First-principles data

| compound | symmetry | system | method | remark | result | experiment |
|---|---|---|---|---|---|---|
| γ′-tetracobalt nitride | - | +2.4% biaxial strain in the (001) plane, other dimensions held | r2SCAN+rVV10 | - | N(E) within ~0.2 eV of E<sub>F</sub> 0.962 states/eV per atom; spin polarization near E<sub>F</sub> -80.64 %; largest atomic spin magnetic moment 2.117 μB; strain energy 18.91 meV atom⁻¹; mean in-plane normal stress in the tension-positive convention 11.77 GPa | Co4N (Pm-3m): ordered moment 1.75 μB (film, for Co, 17 K, polarised neutron reflectivity at 0.5 T) |
| Hf<sub>2</sub>W<sub>3</sub>Mn | R-3m | on the lattice of Hf2Cr3Mn | HSE | - | N(E) within ~0.2 eV of E<sub>F</sub> 0.385 states/eV per atom | - |
| Li<sub>2</sub>HgSe<sub>2</sub> | I4/mmm | - | DFT-LDA | - | volume per atom 22.4 Å³ per atom | - |
| AlB4N5 | Imm2 | - | r²SCAN | doubtful | reciprocal of the direction-averaged inverse hole effective mass 0.746 mₑ | - |
| ZnIn<sub>2</sub>TiO<sub>6</sub> | R3 | - | r²SCAN | - | formation energy per atom -2.21 eV atom⁻¹ | - |
| Hf2GaBi3 | P-4m2 | -1.5% biaxial strain in the (001) plane | r²SCAN | - | lattice parameter a 3.986 angstrom; cell length c 8.910 angstrom; D<sub>calc</sub> 12.36 g cm⁻³; mean nearest-neighbour distance 2.958 angstrom; shortest Ga–neighbor distance in the first coordination shell 2.819 angstrom; maximum first-shell Ga–neighbour separation r<sub>max</sub> 3.035 angstrom | - |
| SrCdAsI | R-3m | +1% biaxial strain in the (0001) plane | HSE06+D3(BJ) | without LO-TO splitting | highest phonon wavenumber at q = 0 (without LO–TO splitting) 189 cm⁻¹ | - |
| Sc<sub>3</sub>AlN<sub>4</sub> | Cmmm | -1% biaxial strain in the (001) plane | mTASK | - | computed bandgap energy 1.11 eV | - |
| MgZnSn2As4 | I-4 | - | GGA-PBEsol | - | incompressibility 56 GPa | - |
| CsZnBiBr<sub>6</sub> | P312 | on the lattice of CsCdBiBr6 | SOGGA | - | frequency of the lowest Γ-point optical mode (negative values denote imaginary frequencies) 25.71 cm⁻¹; one-third of the trace of the high-frequency dielectric tensor 3.527; mean long-wavelength refractive index 1.878; refractive index difference n<sub>e</sub> − n<sub>o</sub> -0.278 | - |
| Pt<sub>3</sub>SSe<sub>3</sub>Te<sub>2</sub> | P3m1 | - | rev-vdW-DF2 | - | N(E) within ~0.2 eV of E<sub>F</sub> 0.296 states/eV per atom; G<sub>VRH</sub> 25.92 GPa; Hill Young's modulus E<sub>H</sub> 65.41 GPa; elastic stiffness coefficient c<sub>11</sub> 150.9 GPa; elastic stiffness coefficient c<sub>12</sub> 48.95 GPa; elastic stiffness coefficient c<sub>13</sub> 30.51 GPa | - |
| K<sub>2</sub>TlCl<sub>3</sub> | Immm | +1.5% biaxial strain in the (100) plane, other dimensions held | GGA-PBEsol | - | computed direct gap E<sub>g</sub>,dir 3.882 eV | - |
| In<sub>3</sub>Ga<sub>2</sub>Al<sub>2</sub>Sb<sub>7</sub> | I-4m2 | - | r²SCAN | - | reciprocal of the direction-averaged inverse hole effective mass 0.086 mₑ | - |
| CaAgAl4Ge2 | R-3m | - | r2SCAN-L | - | computed bandgap energy 0.00 eV | - |
| PbSnSSe | P2/m | +1.6% biaxial strain in the (010) plane | r2SCAN+rVV10+SOC | - | strain energy 4.208 meV atom⁻¹; mean in-plane normal stress in the tension-positive convention 1.524 GPa | - |
| Ni<sub>4</sub>BP | P4/mmm | - | SevenNet-l3i5 (machine-learned potential) | - | formation energy per atom -0.40 eV atom⁻¹ | - |
| MgScTa | P3m1 | - | GGA-PBEsol | - | volume per atom 20.4 Å³ per atom | - |
| germanium(IV) chloride | C2/c | at 3 GPa | rev-vdW-DF2 | without LO-TO splitting | highest phonon wavenumber at q = 0 (without LO–TO splitting) 438 cm⁻¹ | - |
| WMoRu<sub>4</sub>Rh<sub>2</sub> | Amm2 | on the lattice of WMoRu4Ag2 | LAK | - | computed bandgap energy 0.00 eV | - |
| ScGaAl<sub>2</sub>N<sub>4</sub> | R3m | - | GGA-PBEsol | - | ε<sub>s</sub> 10.4 | - |
| BaSrZn2SiAl | P3m1 | - | r2SCAN+SOC | doubtful: the average over energy may be far from the value at the Fermi level itself, and can even change the other way | N(E) within ~0.2 eV of E<sub>F</sub> 0.517 states/eV per atom | - |
| Ta<sub>5</sub>Fe | P4/mmm | - | GGA-PBEsol | - | volume per atom 16.4 Å³ per atom | - |
| Sr2Ru4Si3Ge | Amm2 | at 7.5 GPa | GGA-PBEsol | - | N(E) within ~0.2 eV of E<sub>F</sub> 0.391 states/eV per atom | - |
| Sc<sub>3</sub>GaInN<sub>5</sub> | Imm2 | - | HSEsol+SOC | - | computed bandgap energy 2.06 eV | - |
| Si<sub>7</sub>Ge<sub>5</sub>P<sub>16</sub> | P1 | - | N12 | - | energy relative to the composition-weighted average of Si<sub>3</sub>P<sub>4</sub> and Ge<sub>3</sub>P<sub>4</sub> in their P31c forms 1.099 meV atom⁻¹ | - |
| WTlOBr<sub>4</sub> | C2/m | - | DFT-LDA | - | computed bandgap energy 0.00 eV | - |
| LiCdPSe4 | I-4 | - | r²SCAN | - | lattice parameter a 6.272 angstrom; cell length c 9.682 angstrom; D<sub>calc</sub> 4.065 g cm⁻³; mean nearest-neighbour distance 2.326 angstrom | - |
| copper germanium telluride | Imm2 | -1% biaxial strain in the (010) plane | GGA-PBEsol | - | volume per atom 25.9 Å³ per atom | - |
| Zr2RuIn | P4/mmm | - | PET-OMat-S (machine-learned potential) | - | G<sub>VRH</sub> 29.48 GPa; Hill Young's modulus E<sub>H</sub> 80.99 GPa; elastic stiffness coefficient c<sub>11</sub> 205.4 GPa; elastic stiffness coefficient c<sub>12</sub> 71.61 GPa; elastic stiffness coefficient c<sub>13</sub> 80.39 GPa; elastic stiffness coefficient c<sub>33</sub> 118.5 GPa | - |
| Ba<sub>2</sub>Ag<sub>2</sub>SeTeCl<sub>2</sub> | P4mm | - | HSE | - | frequency of the lowest Γ-point optical mode (negative values denote imaginary frequencies) 29.28 cm⁻¹ | - |
| Ba<sub>2</sub>SrHf<sub>3</sub>O<sub>9</sub> | P-3m1 | - | GGA-PBEsol | doubtful | reciprocal of the direction-averaged inverse hole effective mass 1.247 mₑ | - |
| CrB-type yttrium monosilicide | - | +1.5% biaxial strain in the (100) plane | TPSS | - | N(E) within ~0.2 eV of E<sub>F</sub> 0.548 states/eV per atom; average Fermi velocity 4.328 10⁵ m/s | - |